ZnCaOTe (P63mc) (at the lattice parameters of SrZnOTe) was studied in HSE06, where its theoretical band gap equals 2.5 eV.

Within PET-MAD-S 1.6 (machine-learned potential), Ba5RaAs3I3 (Cm) is found to have a volume per atom of 43 Å3/atom.

Ga2TeSe (P4mm) was studied in HSE06, where its density of electronic states g(E) within roughly 0.2 eV on either side of the Fermi level equals 0.316 states/eV per atom, its avg. Fermi velocity vF equals 10.06 10⁵ m/s, its G_VRH equals 24.83 GPa, its E_VRH equals 63.42 GPa, its elastic tensor component C11 equals 126.0 GPa and its elastic tensor component C12 equals 38.36 GPa.

HBiS2 (C2/m) was studied in r2SCAN+D3(BJ), where its theoretical band gap equals 1.4 eV.

V2CuSi (P4/mmm) was studied in PET-OMat-S (machine-learned potential), where its formation enthalpy equals -0.2 eV atom⁻¹.

Si3As4 (Fd-3m) was studied in LDA, where its volume per atom equals 19 Å3/atom.

BaPO3 (R3m) was studied in r²SCAN (remark: doubtful), where its mh* (harmonic average over directions) equals 6.633 m₀.

Within HSE06+D3, Se2S (C2) is found to have an a of 7.816 Å, a lattice constant b of 4.759 Å, a unit cell dimension c of 4.712 Å, a ρ of 3.600 g/cm³, an average nearest-neighbor distance of 2.201 Å and a lattice angle β of the conventional cell of 90.31 °.

HgCd3S3Te (Pmm2) was studied in Stillinger-Weber (force field), where its G_VRH equals 29.19 GPa, its E_VRH equals 74.67 GPa, its VRH Poisson's ratio equals 0.279, its polycrystalline longitudinal elastic wave velocity vl equals 4.023 km s⁻¹, its transverse acoustic velocity vT in polycrystalline form equals 2.227 km s⁻¹ and its θD from the mean sound velocity equals 246.7 K.

Within PBEsol, KGaS2 (potassium thiogallate) (I4/mcm) is found to have a θD from the mean sound velocity of 285.7 K.

zinc aluminate spinel ((110) biaxial strain, ε = -1%) was studied in SCAN0, where its theoretical minimum direct band gap equals 7.175 eV.

the Lu-Pd-Ag compound Lu2PdAg (P4/mmm) (uniaxial strain ε = +1% along [110]) was studied in PBEsol, where its volume per atom equals 21 Å3/atom.

Within HSE06, chalcostibite CuSbS2 (Pnma) (-2.4% uniaxial strain along [010]) (remark: without LO-TO splitting) is found to have a highest Γ-point phonon frequency of 356 cm-1. In the lab, CuSbS2 (orthorhombic chalcostibite, Pnma) shows a highest zone-centre phonon of 332 cm⁻¹ (film, Raman spectroscopy).

GeSi5 (I-4m2) (uniaxial strain ε = -2% along [110]) was studied in PET-OMat-S (machine-learned potential), where its volume per atom equals 21 Å3/atom.

Zn2Mg2SSe3 (P3m1) (+2% axial strain along [11-20] at fixed cross-section) was studied in PBEsol, where its lowest Γ-point phonon frequency excluding acoustic modes (imaginary reported as negative) equals 37.47 cm-1, its ε∞ (isotropic average) equals 5.786 and its static refractive index n(0) averaged over directions equals 2.405.

Within SevenNet-l3i5 (machine-learned potential), calcium copper boride (Ca2CuB) (R3m) is found to have a G_VRH of 11.36 GPa, an E_VRH of 29.24 GPa, an elastic tensor component C11 of 61.61 GPa, an elastic tensor component C12 of 12.88 GPa, an elastic tensor component C13 of 9.88 GPa and an elastic tensor component C33 of 30.14 GPa.

AgAcOSe (P4/nmm) was studied in r²SCAN, where its static relative permittivity equals 19.

CaHfIr2Al (I-4m2) was studied in HSE12s, where its theoretical band gap equals 0.0 eV.

Within LDA, the Mn-Pd-In compound MnPd2In (Fm-3m) (under 2.5 GPa pressure) is found to have a density of electronic states g(E) within roughly 0.2 eV on either side of the Fermi level of 0.486 states/eV per atom, an avg. Fermi velocity vF of 6.454 10⁵ m/s, a spin polarization P close to the Fermi level of -24.81 % and a largest atomic spin magnetic moment of 3.764 Bohr magnetons. Experiment gives MnPd2In (Fm-3m) at ambient pressure an ordered moment of 4.3 μB (powder, for Mn, neutron diffraction).

ZrHf2SSe5 (P3m1) (-1.5% uniaxial strain along [11-20], other dimensions held) was studied in optB88-vdW, where its theoretical minimum direct band gap equals 0.828 eV.

CF5NS2 (P-1) (under 4 GPa pressure) was studied in rVV10, where its theoretical band gap equals 2.4 eV.

gold arsenide (Au3As) (Pm-3m) was studied in WC, where its volume per atom equals 29 Å3/atom.

Within r²SCAN, BaSr2O3 (P-3m1) (remark: doubtful) is found to have a mh* (harmonic average over directions) of 1.168 m₀.

Within r²SCAN, zinc aluminum boride (ZnAl2B6) (P6/mmm) is found to have a formation enthalpy of 0.0 eV atom⁻¹.